According to GGA-PBEsol, Fe5NiGa2 (space group I4/mmm) has a compression modulus of 186 GPa.
According to GGA-PBEsol, SnRbAs (space group R3m) has a compression modulus of 27 GPa.
According to GGA-PBEsol, Hf4InPtN2 (space group P-6m2) has a compression modulus of 179 GPa.
At the MACE-MPA-0 (machine-learned potential) level, ZrNbTiN3 (space group P6322) shows a compression modulus of 289 GPa.
According to rVV10, BiSnSe$_3$ (space group R$\bar{3}$) has a compression modulus of 31 GPa.
According to GGA-PBEsol, Be$_7$MgS$_5$Se$_3$ (space group P3m1) has a compression modulus of 83 GPa.
At the LDA level, HfZrGe2 (space group P4/mmm) shows a compression modulus of 130 GPa.
According to GGA-PBEsol, CdNa$_2$SiSe$_4$ (space group I$\bar{4}$) has a compression modulus of 26 GPa.
At the PET-OMAD-S (machine-learned potential) level, Hf$_3$CdN$_4$ (space group Pm$\bar{3}$m) shows a compression modulus of 244 GPa.
According to r²SCAN, Ge$_3$SiO$_8$ (space group Pmmm) has a compression modulus of 265 GPa.
At the GGA-PBEsol level, W2PtPd3 (space group Pmm2) shows a compression modulus of 284 GPa.
According to GGA-PBEsol, SnSrNaK (space group F$\bar{4}$3m) has a compression modulus of 20 GPa.
At the GGA-PBEsol level, Sc$_2$SeS$_2$ (space group Pm) shows a compression modulus of 45 GPa.
According to r²SCAN, cristobalite-type boron phosphate (space group I$\bar{4}$) (at p = 8 GPa) has a compression modulus of 94 GPa. When BPO4 (I-4) is measured, the bulk modulus is 56 GPa (powder, high-pressure X-ray diffraction).
According to HSE, SnCuRhMg (space group F$\bar{4}$3m) has a compression modulus of 125 GPa.
At the PET-MAD-S 1.6+D3(BJ) (machine-learned potential) level, CdSrNBr (space group R$\bar{3}$m) shows a compression modulus of 65 GPa.
At the GGA-PBEsol level, tetragonal CsRb2KS2 (space group P-4m2) shows a compression modulus of 18 GPa.
At the GGA-PBEsol level, Cu$_3$Ru$_3$W$_2$ (space group Amm2) shows a compression modulus of 278 GPa.
At the GGA-PBEsol level, Zn$_2$CuNiPt$_2$Ti$_2$ (space group P$\bar{4}$m2) shows a compression modulus of 185 GPa.
According to GGA-PBEsol, RuV$_5$ (space group Cmmm) has a compression modulus of 228 GPa.
At the GGA-PBEsol level, Zr$_2$Ti$_2$N$_3$ (space group C2/m) shows a compression modulus of 221 GPa.
At the PET-OMat-S (machine-learned potential) level, Cd$_5$Ba (space group P6/mmm) shows a compression modulus of 34 GPa.
According to SevenNet-0 (machine-learned potential), CaZn2AlSi (space group I-4m2) has a compression modulus of 65 GPa.
At the MACE-MPA-0 (machine-learned potential) level, Ag$_3$Ni$_2$ (space group R$\bar{3}$m) shows a compression modulus of 110 GPa.
At the MACE-MPA-0+D3(BJ) (machine-learned potential) level, Y2O2IBr (space group C2/m) shows a compression modulus of 32 GPa.
According to GGA-PBEsol, GaRu$_2$Y$_3$ (space group P4/mmm) has a compression modulus of 100 GPa.
At the GGA-PBEsol level, AlCuZr (space group P$\bar{6}$m2) shows a compression modulus of 121 GPa.
According to GGA-PBEsol, SnTlAgF$_6$ (space group P312) has a compression modulus of 24 GPa.
At the GGA-PBEsol level, Zn$_4$YMg (space group Immm) shows a compression modulus of 69 GPa.
According to GGA-PBEsol, InBAl$_6$N$_8$ (space group P3m1) has a compression modulus of 197 GPa.
At the GGA-PBEsol level, NiWSi$_2$ (space group Cm) shows a compression modulus of 217 GPa.
According to GGA-PBEsol, Cd$_4$KSb$_3$ (space group P4/mmm) has a compression modulus of 25 GPa.